LDA (VWN) predicts that SnPtS4 in P2/m has a computed minimum direct band gap of 0.981 eV.
RPBE gives AlTiTaO6 in P42nm a computed minimum direct band gap of 2.052 eV.
HSE06@PBE predicts that MgZn3O4 in Cc has a computed minimum direct band gap of 3.149 eV. When MgZn3O4 (alloy, P63mc) is measured, the band gap is 3.83 eV (film, optical absorption).
PBE0 predicts that Zn4S3Se in Pm has a computed minimum direct band gap of 3.523 eV.